First-principles data

At the HSE06@PBE level, LaYAl2O6 (P4/mmm) shows a calculated bandgap energy of 4.92 eV.
At the r2SCAN level, Al substituting for Si (site 1 of 4) in Co2PtNiSi4 (Pm) (25% Al) shows a DOS within ~0.4 eV of EF of 0.362 states/eV per atom.
At the PBEsol level, a (10-10) slab of Zr3CN2 (P-3m1) (11.3-Å-thick slab) shows a DOS within ~0.2 eV of EF of 0.328 states/eV per atom.
Experimentally, PtSi (Pnma) has a formation enthalpy of -120 kJ/mol, or -0.62 eV/atom (298.15 K). According to LDA, orthorhombic PtSi (Pnma) has a heat of formation of -0.73 eV per atom.
According to PBE, a neutral Sb-on-Te antisite defect (SbTe) (next to 3 In, 2 Sb and 1 Te) in InSbTe3 (P-1) (30-atom supercell, referenced to the pure elements) has a defect formation enthalpy ΔHf of 0.41 eV.
At the PBEsol level, a (10-10) slab of Ta2N (tantalum heminitride) (P-31m) (9.1-Å-thick slab) shows an electron work function of 4.07 eV.
According to r2SCAN, a Zr-on-Ti substitution (ZrTi) in TiTaAl4 (Amm2) (x_Zr = 16.7%) has a lattice parameter along the a axis of 3.992 angstrom, a cell length b of 3.920 angstrom, a length of lattice vector c of 12.24 angstrom, an avg. dopant–NN distance (12 neighbors) of 2.871 angstrom and a change in cell volume per atom of 1.208 %.
According to LDA, the (10-10) surface of wurtzite AlP (P63mc) (16.6 Å film) has a surface energy σ of 0.95 J/m².
At the PBE level, Mg4Cd2P2I5Cl (I4/mmm) shows a cell volume per atom of 27.9 Å3/atom.
At the LDA level, nitrate of potash phase IV (Pnma) shows a calculated minimum direct band gap of 2.762 eV.
At the LDA level, a nanosheet of I-copper tungsten sulfide (3-layer stack) shows an orientationally averaged effective hole mass (harmonic average) of 2.936 m0.
When BaSi2 (Pnma) is measured, the band gap is 1.3 eV (orthorhombic, BaSi2 type, 300 K, indirect; one of two listed values). According to PBE, orthorhombic BaSi2 (Pnma) has a calculated largest gap near EF of 0.787 eV and a calculated HOMO-LUMO energy gap ΔEHL of 0.787 eV.
At the PBEsol level, a (11-20) slab of InAlAsSb (P3m1) (4.3-Å-thick slab) shows an avg. NN distance rNN of 2.511 angstrom, a slab thickness between the outermost nuclei of 2.811 angstrom and a shortest interatomic distance of 2.421 angstrom.
According to HSE06@PBE, Sn4S7Se (R3m) has a calculated largest gap near EF of 1.640 eV and a calculated HOMO-LUMO energy gap ΔEHL of 1.640 eV.
According to HSE06, a (11-20) slab of CdMnS2 (R3m) (4.1-Å-thick slab) (remark: not the ground state) has a maximum local spin moment of 4.468 μB.
At the rev-vdW-DF2 level, a nanosheet of MnPS3 (manganese thiophosphate) (C2/m) (2-layer stack) (remark: not the ground state) shows a maximum local spin moment of 4.272 μB.